First-principles data

When SrPbBi2 in P4/mmm is calculated with PBEsol, the compression modulus is 44 GPa.
When CuIn2BiSe2 in I-4m2 is calculated with PBEsol, the compression modulus is 50 GPa.
We ran r²SCAN on PdSb3Ti2 in P-4m2 and found that its compression modulus is 108 GPa.
When Cu2Se2SnTe2Zn in P1 (P1 ordering, 50% unlike pairs) is calculated with PET-OMat-S (machine-learned potential), the compression modulus is 48 GPa.
When AuCu2Sc4Zn in R-3m is calculated with HSE06, the compression modulus is 91 GPa.
When BaSrCa2Bi2O in I4mm is calculated with SevenNet-l3i5 (machine-learned potential), the compression modulus is 37 GPa.
We ran MACE-MPA-0 (machine-learned potential) on CrRuIr2 in P4/mmm and found that its compression modulus is 318 GPa.
We ran r²SCAN on Al2OTi6 in Fm-3m and found that its compression modulus is 142 GPa.
When CuIn3La3Pt2 in P-62m is calculated with PBEsol, the compression modulus is 89 GPa.
When LiRuSiV in F-43m (using the LiTaRuSi cell parameters) is calculated with PBEsol, the compression modulus is 123 GPa.
When CaGe2PdPt in I-4m2 is calculated with PBEsol, the compression modulus is 101 GPa.
We ran MACE-MPA-0 (machine-learned potential) on Sr2CdAl7 in P-4m2 and found that its compression modulus is 52 GPa.
We ran r²SCAN on CuP2Zr6 in P-62m and found that its compression modulus is 132 GPa.
When α-B2Mo is calculated with PBEsol, the compression modulus is 320 GPa. In experiments on it, the bulk modulus is 317 GPa (powder, synchrotron XRD in a diamond anvil cell to 32.1 GPa).
When MgZr3Ir2NiIn2 in Amm2 is calculated with r²SCAN, the compression modulus is 143 GPa.
When AlBaO4Y in I4mm is calculated with r²SCAN, the compression modulus is 127 GPa.
We ran GFN1-xTB (tight binding) on Ag7Ga in Fmmm and found that its compression modulus is 99 GPa.
We ran PBEsol on Ba3Sr3SnPb2Ge3 in C2 and found that its compression modulus is 34 GPa.
We ran r²SCAN on CoIr2Mo in Amm2 and found that its compression modulus is 309 GPa.
We ran r²SCAN+D3(BJ) on CdSe2Te in C2/m and found that its compression modulus is 54 GPa.
We ran rVV10 on C4H7N3Te2 in P21/c and found that its compression modulus is 10 GPa.
We ran PET-OMat-S (machine-learned potential) on AlAsGa4Sb4 in Imm2 and found that its compression modulus is 47 GPa.
We ran Stillinger-Weber (force field) on HgS3SeZn3 in P3m1 and found that its compression modulus is 78 GPa.
We ran HSE06 on Cu3VSSe3 in R3m and found that its compression modulus is 35 GPa.